* HfZrSe4 (R-3m), +3% biaxial strain in the (0001) plane: GGA-PBEsol calculated energy band gap 0.0 eV
* Hf2TiSiO8 (Cmm2): GGA-PBE calculated energy band gap 2.1 eV
* A-type Y2O3 (P-3m1): GW (G0W0 from PBEsol) calculated energy band gap 5.9 eV; vs experiment: Y2O3 (Ia-3): band gap 5.7 eV
* TlTaO3 (Pbcm): GGA-PBEsol calculated energy band gap 3.0 eV
* InGaP2 (P3m1), +3.6% shear strain between [1-100] and [11-20]: GW (G0W0 from PBEsol) calculated energy band gap 1.2 eV; vs experiment: InGaP2 (phase not stated): band gap 1.83 eV (p-type layer in tandem cell)
* ScGe2SbTe5 (P3m1), at 0.5 GPa: HSE06 hybrid DFT (remark: doubtful: the step to a band edge, which was taken from another method's bands, may not hold here) calculated energy band gap 0.6 eV
* Zn7HgSeTe7 (Pm), -2% uniaxial strain along [001]: HSE06@PBE calculated energy band gap 1.4 eV
* rock-salt TiN (Fm-3m), +1% uniaxial strain along [110]: DFT-LDA calculated energy band gap 0.0 eV; vs experiment: unstrained TiN (rock-salt (B1), Fm-3m): band gap 0 eV (a metal, no gap)
* CoZnPt2O4 (P2/m), -3% biaxial strain in the (100) plane: rev-vdW-DF2 calculated energy band gap 0.0 eV
* coesite (SiO2), -3% biaxial strain in the (001) plane: HSE06@PBE calculated energy band gap 7.8 eV; vs experiment: unstrained SiO2 (phase not stated): band gap 9.0 eV (300 K)
* B1 CsI, -1.5% biaxial strain in the (001) plane: GGA-PBEsol calculated energy band gap 4.0 eV; vs experiment: unstrained CsI (phase not stated): band gap 6.2 eV (Tl-activated, approximate)
* Ba2HfZrO6 (P4/mmm), on the lattice of Sr2HfZrO6: HSE06@PBE calculated energy band gap 5.3 eV
* NaCl-type NaBr: HSE06 hybrid DFT calculated energy band gap 5.3 eV; vs experiment: band gap 7.5 eV (NaCl structure)
* WMoSe2Te2 (P-6m2), +2.4% biaxial strain in the (0001) plane: HSE06@PBE (remark: doubtful: the step to a band edge, which was taken from another method's bands, may not hold here) calculated energy band gap 0.7 eV
* GeBiSbTe4, sheet: GGA-PBEsol calculated energy band gap 0.3 eV
* wurtzite ZnO (P63mc): GW (G0W0 from PBE) calculated energy band gap 2.0 eV; vs experiment: band gap 3.2 eV (bulk)
* Ga3InSe4 (P3m1), +2% biaxial strain in the (0001) plane: HSE06+D3(BJ) calculated energy band gap 0.9 eV
* GaScSb2 (P3m1): GGA-PBEsol calculated energy band gap 0.5 eV
* LiAlS2 (P3m1): mBJ calculated energy band gap 2.6 eV
* AlInP2 (P-4m2): GW (G0W0 from PBE) calculated energy band gap 2.2 eV; vs experiment: Al0.5In0.5P (alloy, F-43m): smallest direct gap 2.69 eV (film, 5 K)
* Tl2PBr (P4/mmm): r²SCAN+rVV10 calculated energy band gap 0.0 eV
* ZrW (Cmmm): GGA-PBE calculated energy band gap 0.0 eV
* wurtzite InP (P63mc), +1% biaxial strain in the (0001) plane: WC calculated energy band gap 0.5 eV; vs experiment: InP (P63mc): band gap 1.42 eV (nanostructure, 300 K, photoluminescence)
* Pb2TiSnO6 (I4mm), at 6 GPa: PBE0 calculated energy band gap 4.3 eV